FeCl2 (R-3m): theory against experiment

Lattice constant c
- calculated, rev-vdW-DF2: 17.54 Å
- expt.: 17.58 Å (lawrencite, 298 K, X-ray diffraction)

Lattice constant a
- calculated, rev-vdW-DF2: 3.471 Å
- expt.: 3.58 Å (CdCl2 type, X-ray powder diffraction)

Density
- calculated, r2SCAN+rVV10: 3.32 g/cm³
- calculated, rev-vdW-DF2: 3.45 g/cm³
- expt.: 3.16 g/cm³ (hexagonal, 298 K)
- expt.: 3.22 g/cm³ (CdCl2 type, calculated from X-ray cell)

Volume
- calculated, optB88-vdW: 20.97 Å³/atom
- calculated, LDA: 18.74 Å³/atom
- calculated, r2SCAN+rVV10: 20.57 Å³/atom
- calculated, vdW-DF2: 22.9 Å³/atom
- calculated, rev-vdW-DF2: 20.33 Å³/atom
- expt.: 21.91 Å³/atom (diffraction)

Cohesive energy
- calculated, r2SCAN+rVV10: 3.66 eV/atom
- expt.: 234 kcal/mol, or 3.38 eV per atom (298 K)
- expt.: 3.47 eV per atom (heats of formation)

Bulk modulus
- calculated, optB88-vdW: 30.31 GPa
- calculated, rev-vdW-DF2: 27.8 GPa
- expt.: 35.3 GPa